Calculated properties

C₂SiTa(112̄0) (R3m), slab thickness = 6.4 Å; DFT (PBE); electron affinity χ 3.83 eV
Ga₄SSe₂Te (P3m1), Sb at the S position (Sb_S), 1 out of 4; r2SCAN+D3(BJ)-ATM (remark: doubtful: it includes the strain energy of another functional's geometry); ΔE_sub 1.97 eV
Al₄In₃Sr₁₁ (Fm3̄m), neutral Sr vacancy (V_Sr) (14-fold site), 36-atom host supercell; WC; DOS within ~0.4 eV of E_F 0.676 states/eV per atom
In2AlPAs2 (Cm), (010) surface, 8.4 Å film; HSE06@PBE; calculated smallest valence-to-conduction band gap at the same k-point 1.867 eV
Al₃As₃In₂P₂ (R3m); PET-OMAD-S (machine-learned potential); formation energy from the elements -0.34 eV per atom
AsP, (112̄0)-oriented film, thickness ≈ 9 Å; DFT (PBEsol); electron affinity χ 4.84 eV
InGaAlSb3 (Imm2), (100) surface, 6.6 Å film; PET-OMAD-S (machine-learned potential); surface formation energy 0.52 J m⁻²
Al₄As₅Ga(100) (I4̄), slab thickness = 9.0 Å; DFT (PBEsol); average distance from each atom to its closest neighbor 2.491 Å; distance between the top and bottom atomic planes of the slab 7.915 Å; shortest interatomic contact 2.443 Å
cinnabar-type mercury telluride(101̄0), slab thickness = 6.8 Å; DFT (PBE); surface formation energy 0.18 J m⁻²
GaInPSb(112̄0) (R3m), slab thickness = 6.4 Å; PBE+D3 (remark: doubtful: it includes the strain energy of another functional's geometry); surface formation energy 0.48 J m⁻²
Ag2CO3 (P21/m), (001) surface, 14.8 Å film; rSCAN; electron affinity χ 5.45 eV
Al₃Rh(110) (P4/mmm), slab thickness = 10.1 Å; DFT (LDA); DOS within ~0.2 eV of E_F 0.612 states/eV per atom
AlCuNi(112̄0) (P3m1), slab thickness = 6.7 Å; DFT (PBEsol); vacuum work function 4.46 eV
CN₂Nb₂Ti(101̄0) (P3̄m1), slab thickness = 10.7 Å; MACE-MPA-0 (machine-learned potential); surface formation energy 2.18 J m⁻²
Al₂GaO₆Sc (R3), Ge at the Ga position (Ge_Ga), 1 out of 4; DFT (LDA); calculated largest energy gap near the Fermi level 2.883 eV; calculated gap between the highest occupied and lowest unoccupied levels 0.055 eV
wurtzite SiGe (P63mc), (11-20) surface, 9.9 Å film, hydrogen-capped; DFT (PBEsol) (remark: doubtful: it includes the strain energy of another functional's geometry); E_surf with the bulk solid and H₂ molecules as reference states 0.248 J m⁻²
ferroelectric LiNbO3 (R3c), (11-20) surface, 7.7 Å film; DFT (PBEsol); average distance from each atom to its closest neighbor 1.877 Å; distance between the top and bottom atomic planes of the slab 7.945 Å; shortest interatomic contact 1.758 Å
GaInSeTe (P3m1); PBE+D3(BJ); a 4.055 Å; c-axis length 16.84 Å
FeB-type hafnium monosilicide(100) (Pnma), slab thickness = 13.6 Å; DFT (r2SCAN); average distance from each atom to its closest neighbor 2.553 Å; distance between the top and bottom atomic planes of the slab 12.07 Å; shortest interatomic contact 2.422 Å
WSSe (R3m); DFT (LDA); calculated band-gap energy 0.80 eV [measured: WSSe (R3m): optical gap 1.84 eV (film, 1 layer, photoluminescence band centre)]
BaNb₂O₆Sr (Fm3̄m), neutral Ba interstitial (Baᵢ), 30-atom supercell, referenced to the pure elements; revPBE (remark: doubtful: it includes the strain energy of another functional's geometry); formation energy 9.20 eV
Al₂AsInN₂(112̄0) (P3m1), slab thickness = 5.2 Å; DFT (PBEsol); electron affinity χ 4.69 eV
Ta4MnS8 (P63/mmc); WC; largest local magnetic moment (spin contribution) 3.877 Bohr magnetons [measured: Mn0.25TaS2 (alloy): ordered moment 4.2 μB (for Mn, 4.2 K)]
Si₄TaTi (P2₁/m); MS2 (remark: doubtful: it includes the strain energy of another functional's geometry); formation energy from the elements -0.28 eV per atom